Calculated properties

Q: What does DFT (PBEsol) give for B₂NP in P-4m2, #115?
A: The atomic volume is 8.6 A^3/atom.

Q: What does GLLB-SC give for beta-Li₃Sb?
A: The CBM effective mass is 0.36 m_e.

Q: What does revPBE give for ZnO in F-43m, #216 (under uniaxial strain of -3% in the [111] direction)?
A: The atomic volume is 12.5 A^3/atom.
As measured, unstrained ZnO (P63mc) has a volume of 11.90 Å³/atom (298 K, diffraction).

Q: What does DFT (PBEsol) give for NaTaN₂ in R-3m, #166 (-2.4% equibiaxial strain in (11-20))?
A: The calculated minimum direct band gap is 1.712 eV.

Task: estimate the DFT (PBE) result for zinc-blende GaAs in F-43m.
Answer: hole effective mass (harmonic mean over directions) 0.061 m_e
As measured, GaAs (F-43m) has a hole mass of 0.45 m_e (valence band mass).

Task: estimate the DFT (r2SCAN) result for half-Heusler ZrCoSb (using the ZrCoBi cell parameters).
Answer: net magnetic moment μ 0.00 μB/atom

Q: What does SevenNet-l3i5 (machine-learned potential) give for Ag₂CuAl in I-4m2, #119?
A: The atomic volume is 15.7 A^3/atom.

Q: What does DFT (PBEsol) give for W₂N in I4₁/amd, #141?
A: The density ρ is 17.76 g/cm^3, the mean NN distance is 2.097 Å, the lattice constant a is 4.252 Å, the lattice parameter c is 7.899 Å and the average distance from the W site to its 3 nearest neighbors is 2.118 Å.
Measurements on W2N (cubic, Fm-3m) find a density of 17.7 g/cm³.

Task: estimate the PET-OMat-S (machine-learned potential) result for α-Sn (+1.6% equibiaxial strain in (110)).
Answer: strain energy per atom 3.628 meV per atom and mean biaxial stress (tension positive) 0.979 GPa

Q: What does MACE-MPA-0 (machine-learned potential) give for C54 TiSi₂?
A: The atomic volume is 14.0 A^3/atom.
In the lab, it shows a volume of 14.14 Å³/atom (diffraction).

Q: What does DFT (PBEsol) give for Nb2C in P-3m1?
A: The resistivity ρ at 300 K is 34.7 μΩ·cm.
Experiment gives Nb2C (hcp, P63/mmc) a resistivity of 65 μΩ cm (298 K).

Task: estimate the DFT (PBEsol) result for YB6 in Pm-3m (at 7.5 GPa).
Answer: calculated E_gap 0.00 eV